Formula, Symmetry, Case, measured, Method, Remark, Highest phonon wavenumber at q = 0 (without LO–TO splitting) [cm⁻¹]
Ta6O, C2/m, -, -, SevenNet-0 (machine-learned potential), without LO-TO splitting, 343
SrCaPtZn, F-43m, -, -, PET-MAD-S 1.6 (machine-learned potential), without LO-TO splitting, 182
TaCo2P2, P-3m1, -, -, HSE06, without LO-TO splitting, 439
Si5CGe4, I-4m2, -, -, PBEsol, without LO-TO splitting, 516
delafossite PdCoO2, R-3m, -1.6% biaxial strain parallel to (10-10), "unstrained PdCoO2 (delafossite, R-3m): highest zone-centre phonon = 730 cm⁻¹ (single crystal)", r2SCAN, without LO-TO splitting, 748
Ti2MnFeRu4, I4/mmm, -, -, r2SCAN, without LO-TO splitting, 294
Hf2ZrSnSe8, P3m1, -, -, r2SCAN+D3(BJ), without LO-TO splitting, 267
Ca2LaTaO6, R-3, on the lattice of Sr2LaTaO6, -, r2SCAN, without LO-TO splitting, 723
Al4NAs2Bi, I-4, -, -, HSE06, without LO-TO splitting, 558
ReIr3, P63/mmc, -, -, PBEsol, without LO-TO splitting, 202
magnesium hexafluorotitanate (MgTiF6), Fm-3m, -, -, LDA, without LO-TO splitting, 705
In5GaAs3PSb2, P1, -2.4% biaxial strain parallel to (010), -, r2SCAN, without LO-TO splitting, 314